Simulation summary

| Formula | Symmetry | System | Functional | Remark | Atomic volume [Å3/atom] | observed |
|---|---|---|---|---|---|---|
| VPd3 | P63/mmc | - | PET-OMat-S (machine-learned potential) | - | 14.7 | VPd3 (I4/mmm): volume 14.34 Å³/atom (diffraction) |
| rhombohedral Bi2Se3 | R-3m | uniaxially strained by +1% along [11-20] | rev-vdW-DF2 | - | 29.1 | unstrained Bi2Se3 (R-3m): volume 28.38 Å³/atom (diffraction) |
| Rh3Ni3Ru2Al8 | P4/mmm | - | DFT-PBEsol | - | 12.7 | - |
| CuW3 | Immm | - | DFT-PBEsol | - | 14.9 | - |
| Al5N3PAs | Imm2 | - | DFT-PBEsol | - | 14.1 | - |
| Zr5Zn4Al | P4/mmm | - | HSE12s | doubtful: it relaxed to a cell whose proportions differ from the given one's by over 8% | 18.7 | - |
| GeSi5 | C222 | - | DFT-PBEsol | - | 20.4 | - |
| Ba2CdS3 | Pnma | - | DFT-r2SCAN | - | 28.6 | volume 27.77 Å³/atom (diffraction) |
| Sc3BiSeO5 | P21/m | - | MACE-MPA-0 (machine-learned potential) | - | 15.0 | - |
| Rh6Al5Ga3 | Pm | - | DFT-r2SCAN | - | 14.7 | - |
| Hg7S2Te5 | R3m | at 1 GPa | DFT-r2SCAN | - | 32.1 | - |
| Ag4Ga3 | I4mm | - | MACE-MPA-0 (machine-learned potential) | - | 17.9 | - |
| CuGa2PS2 | I-4m2 | uniaxially strained by +1.5% along [001] | revTPSS | - | 19.3 | - |
| Cs3KRb2O6 | Imm2 | (001) in-plane biaxial strain of -1.2% | DFT-PBEsol | - | 22.9 | - |
| Ta4Nb3W | P4/mmm | -0.8% uniaxial strain along [100] | DFT-PBEsol | - | 17.3 | - |
| Si | Pm-3n | - | DFT-r2SCAN | - | 14.3 | Si (Fd-3m): volume 20.02 Å³/atom (298 K, diffraction) |
| H4NiO2Br2 | C2/m | - | DFT-PBEsol | - | 13.0 | - |
| Ti4AlCN2 | P-6m2 | - | GFN1-xTB (tight binding) | - | 10.7 | - |
| Ir2AgRu4 | Imm2 | pressure: 2 GPa | PET-OMAD-S (machine-learned potential) | - | 13.9 | - |
| Ni2Ge | P4/nmm | - | DFT-PBEsol | - | 12.0 | - |
| Mg4SnSe5 | R-3m | - | DFT-PBEsol | - | 21.6 | - |
| RbAuF4 | P4/mmm | - | DFT-PBEsol | - | 19.5 | RbAuF4 (I4/mcm): volume 18.86 Å³/atom (diffraction) |
| RbKCu2H4 | F-43m | - | DFT (LDA) | - | 13.2 | - |
| Mg4Zn3CdSe8 | C2 | +3% uniaxial strain along [001] | DFT-PBEsol | - | 25.1 | - |